Simulation summary

vdW-DF-cx predicts that L12 Ni3Pt (remark: doubtful: it includes the strain energy of another functional's geometry) has a formation energy from the elements of -0.06 eV/atom.

DFT (PBE) predicts that TiNb (#65) (under biaxial strain of +1% in the (010) plane) has a volume per atom of 17.7 Å3/atom.

MACE-MPA-0 (machine-learned potential) predicts that WNbSb2 (#187) (remark: doubtful: it relaxed to a cell whose proportions differ from the given one's by over 8%) has a B0 of 150 GPa.

WC gives Cd2InSbO2 (#139) an electronic density of states near the Fermi level (within about 0.2 eV) of 0.144 states/eV per atom.

DFT-LDA predicts that CaFCl (#216) has a static dielectric constant of 13.8.

DFT (r2SCAN) gives IrCu (#166) an electronic density of states near the Fermi level (within about 0.2 eV) of 1.130 states/eV per atom, a mean Fermi speed of 3.803 10⁵ m/s and an E − E(P-1) of -351.1 meV/atom.

GLLB-SC predicts that W2SeTe3 (P-3m1) has an average electron effective mass of 0.54 m_0.

AM05 predicts that Mn4Ni3Pd (#229) (under biaxial strain of +3% in the (111) plane) has a total magnetic moment per atom of 0.00 Bohr magnetons per atom.

PBE+U gives Ce3ZrO8 (#123) (initial space group P4/mmm) a volume per atom of 13.0 Å3/atom.

PBE+D3(BJ) gives CdMgCl4 (#12) an average electron effective mass of 0.45 m_0.

In experiments on unstrained NiAl (CsCl structure, Pm-3m), the band gap is 0 eV (metallic, no gap). LAK gives NiAl (nickel monoaluminide) (#221) (lattice fixed to that of PdAl) a calculated Eg of 0.00 eV.

DFT (PBE) gives ZrSiO4 (zirconium orthosilicate) (#216) an average electron effective mass of 0.67 m_0.

revTPSS predicts that Fe2Pt3Ni (#10) (+4.5% [001]/[010] shear strain) has an electronic density of states near the Fermi level (within about 0.2 eV) of 0.888 states/eV per atom, a DOS spin polarization near EF of -55.90 % and a maximum atom-resolved spin moment of 3.074 μB.

When In (I4/mmm) is measured, the volume is 25.49 Å³/atom (diffraction). DFT (PBEsol) predicts that In (I4/mmm) has a volume per atom of 25.6 Å3/atom.

SevenNet-l3i5 (machine-learned potential) predicts that Mn3Pd (#221) (remark: not the ground state) has a volume per atom of 11.9 Å3/atom.

PET-OMAD-S (machine-learned potential) predicts that AuCuAl2 (#164) has a formation energy from the elements of -0.21 eV/atom.